According to DFT (PBEsol), SnSi₅ (I4̄m2) (uniaxial [001] strain of +1.5%) has a V/N of 22.2 Å³/atom. According to PET-OMat-S (machine-learned potential), CsCl-type VFe (under biaxial strain of -2% in the (001) plane) has a lowest optical-branch frequency at the BZ center (negative for an imaginary mode) of 209.0 cm⁻¹. At the PET-MAD-S 1.6 (machine-learned potential) level, tetragonal BaO2 (I4/mmm) shows a V/N of 16.5 Å³/atom. Experimentally, it has a volume of 16.52 Å³/atom (diffraction). At the r2SCAN meta-GGA level, Al₃CoTa₂ (R3̄m) (at p = 2.5 GPa) shows a change in cell volume of -1.296 %.